r2SCAN+D3(BJ) predicts that ZrTiVN4 [Cmc21] (remark: doubtful: the cell and its end members may not have kept one structure) has an enthalpy of mixing ΔH$_{mix}$ from the Cmcm end members ZrTi$_{2}$N$_{4}$ and ZrV$_{2}$N$_{4}$ of -11.67 meV/atom. DFT-HSE06 gives Cs$_{2}$CuAgO$_{2}$ [Fmmm, No. 69] a calculated E$_{gap}$ of 2.58 eV. LDA+U predicts that a neutral Cu interstitial ($\mathrm{Cu_{i}}$) in VB$_{2}$F$_{8}$ [C2/m, No. 12] (simulation box of 33 atoms) has a total magnetic moment per cell of 10 μB and a maximum local spin moment of 2.914 μB. DFT-r2SCAN predicts that the neutral Pd vacancy ($\mathrm{V_{Pd}}$) (site 2 of 3) in Pd$_{5}$CuGa$_{6}$ [C2/m, No. 12] (simulation box of 36 atoms) has a density of states within about 0.4 eV of the Fermi energy of 0.284 states/eV per atom. DFT-PBEsol gives a Zr dopant on a Ta site ($\mathrm{Zr_{Ta}}$) in ordered LiTa$_{0.5}$Nb$_{0.5}$O$_{3}$ [R3, No. 146] (1 of 4 replaced) an a of 5.152 Å, a length of lattice vector c of 13.88 Å, an average nearest-neighbor distance at the 6-coordinate dopant site of 2.081 Å and a relative change in volume per atom of 1.213 %. DFT-HSE06 predicts that Fe$_{4}$PdNi$_{7}$ [Cmmm, No. 65] (remark: doubtful: it includes the strain energy of another functional's geometry) has an enthalpy of formation of -0.10 eV atom⁻¹. r2SCAN+rVV10 gives a Fe dopant on a Co site ($\mathrm{Fe_{Co}}$) in CoTe [P4/nmm, No. 129] (1 of 16 replaced) a density of states within about 0.4 eV of the Fermi energy of 0.715 states/eV per atom, a spin polarization near the Fermi level of -19.69 %, a total magnetic moment per cell of 30.2 μB and a maximum local spin moment of 3.014 μB. DFT-HSE06 predicts that a Rh dopant on a Co site ($\mathrm{Rh_{Co}}$) in YCo$_{2}$AlC [Cmcm, No. 63] (1 of 12 replaced) has a substitutional energy of -1.56 eV. DFT-PBEsol gives ZrNi2Si2 [I4/mmm] a density of states within about 0.4 eV of the Fermi energy of 0.607 states/eV per atom. DFT-PBEsol predicts that Ti2GaC [R3m] has a density of states within about 0.4 eV of the Fermi energy of 0.413 states/eV per atom, a Voigt–Reuss–Hill shear modulus of 111.3 GPa, a Young's modulus E in the Hill approximation of 267.3 GPa, an elastic constant C$_{11}$ of 319.1 GPa, an elastic constant C$_{12}$ of 76.03 GPa and an elastic constant C$_{13}$ of 66.75 GPa. DFT-HSE06 gives the BaCa$_{2}$Mg$_{2}$In$_{2}$ (11$\bar{2}$0) surface [R$\bar{3}$m, No. 166] (slab thickness = 10.2 Å) (remark: doubtful: it includes the strain energy of another functional's geometry) a γ$_{surf}$ of 0.70 J/m². DFT-PBEsol gives the Hf$_{5}$CN$_{4}$ (110) surface [I4/mmm, No. 139] (slab thickness = 9.0 Å) a γ$_{surf}$ of 1.74 J/m². HSE06+D3 predicts that In2Ga4Te5Se [Cm] has an average nearest-neighbor distance around Ga (CN = 4) of 2.624 Å. DFT-HSE06 predicts that the (100) surface of Sc5GeTe5 [C2/m] (18.1 Å film) has a density of states within about 0.2 eV of the Fermi energy of 0.316 states/eV per atom. DFT-r2SCAN gives a La dopant on a vanadium site ($\mathrm{La_{V}}$) (12-fold site) in V$_{5}$Se$_{4}$ [I4/m, No. 87] (1 of 15 replaced) a substitutional energy of 3.66 eV. rVV10 predicts that a sheet of PdF$_{4}$ [Cmce, No. 64] (thickness 1 layer) has an E$_{vac}$ − E$_{F}$ of 9.40 eV. DFT-HSE06 gives a Ta dopant on a Nb site ($\mathrm{Ta_{Nb}}$) in monoclinic GdNbO$_{4}$ (1 of 4 replaced) a calculated largest gap near E$_{F}$ of 5.110 eV, a calculated highest occupied to lowest unoccupied eigenvalue gap of 5.110 eV, a total magnetic moment per cell of 28 μB and a maximum local spin moment of 6.939 μB. As measured, undoped GdNbO4 (monoclinic fergusonite, C2/c) has a band gap of 4.93 eV (powder, UV-vis diffuse reflectance). optPBE-vdW gives the (10-10) surface of CuAuO2 [P63/mmc] (12.9 Å film) (remark: doubtful: it includes the strain energy of another functional's geometry) a γ$_{surf}$ of 0.51 J/m². optB86b-vdW predicts that B2 VRu [Pm-3m] has a density of states within about 0.4 eV of the Fermi energy of 1.644 states/eV per atom. r2SCAN+SOC gives a S dopant on a Se site ($\mathrm{S_{Se}}$) (site 1 of 2) in ScSe [P6$_{3}$/mmc, No. 194] (1 of 16 replaced) (remark: doubtful: it includes the strain energy of another functional's geometry) a substitutional energy of -0.81 eV. DFT-PBEsol predicts that Au$_{6}$GeBi$_{2}$ [P$\bar{3}$, No. 147] has a density of states within about 0.4 eV of the Fermi energy of 0.318 states/eV per atom. DFT-PBEsol predicts that the (100) surface of UNCl [P4/nmm] (7.6 Å film) has a magnetic moment of 0.67 μB per atom. DFT-HSE06 gives the K$_{2}$HgTe$_{2}$ (010) surface [C2/m, No. 12] (slab thickness = 10.6 Å) a γ$_{surf}$ of 0.11 J/m². DFT-r2SCAN predicts that N substituting for O in Ti4Ni2O [Fd-3m] (1 in 4) has a substitutional energy of 1.66 eV.